Computed values

[PBE] ordered Ta₁.₅Nb₀.₅O₅ [Pmm2], +1% biaxial strain parallel to (100): electron effective mass m* = 0.59 m₀
[PW91] rock-salt InN, biaxially strained by +2.4% in the (001) plane, cell otherwise fixed: E(ε) − E(0) = 15.38 meV atom⁻¹, average in-plane normal stress (+ tensile, − compressive) = 7.369 GPa
[PBE] Ta₃NbN₄O₄ [Cm] (remark: doubtful): direction-averaged hole mass m_h (harmonic mean) = 1.226 m₀
[PBE] Li₂ScTaTe₄ [P2/m]: ρ_calc = 6.398 g/cm^3, avg. NN distance r_NN = 2.875 angstrom, lattice parameter along the a axis = 6.962 angstrom, length of lattice vector b = 3.984 angstrom, lattice parameter c = 7.019 angstrom, angle β between the conventional lattice vectors a and c = 90.15 degrees
[LAK] CuSn₅O₆ [Cm] (remark: doubtful: it includes the strain energy of another functional's geometry): enthalpy of formation = -1.32 eV per atom
[HSE06@PBE] GeS [Cmcm]: computed min. direct gap = 1.433 eV [observed: GeS (Pnma): smallest direct gap 1.59 eV (single crystal, 295 K, photoreflectance)]
[PBEsol] Hf₂TiN₃ [Immm], +3% biaxial strain parallel to (010): D(E) averaged from about 0.2 eV below to about 0.2 eV above E_F = 0.384 states/eV per atom, E(ε) − E(0) = 34.59 meV atom⁻¹, average in-plane normal stress (+ tensile, − compressive) = 16.20 GPa
[HSE06] WS3 [P4/ncc]: computed band gap = 1.46 eV
[GLLB-SC] ilmenite CdSnO₃, -1.5% biaxial strain parallel to (0001): computed min. direct gap = 3.098 eV [observed: unstrained CdSnO3 (ilmenite, R-3): band gap 3.07 eV]
[LDA] CuZnO₂ [P3m1]: lattice parameter along the a axis = 3.131 angstrom, lattice parameter c = 5.186 angstrom, ρ_calc = 6.068 g/cm^3, avg. NN distance r_NN = 1.912 angstrom
[PBE] TiSTe, 2D slab, uniaxial strain ε_xx = +1%, x ∥ shortest lattice vector (remark: doubtful): D(E) averaged from about 0.2 eV below to about 0.2 eV above E_F = 0.340 states/eV per atom
[r2SCAN] ordered Ge₀.₃₇₅Si₀.₆₂₅ [Amm2], [010] axis strained by -2.4%, remaining dimensions unchanged: E(ε) − E(0) = 7.156 meV atom⁻¹, uniaxial stress (tension positive) = -4.628 GPa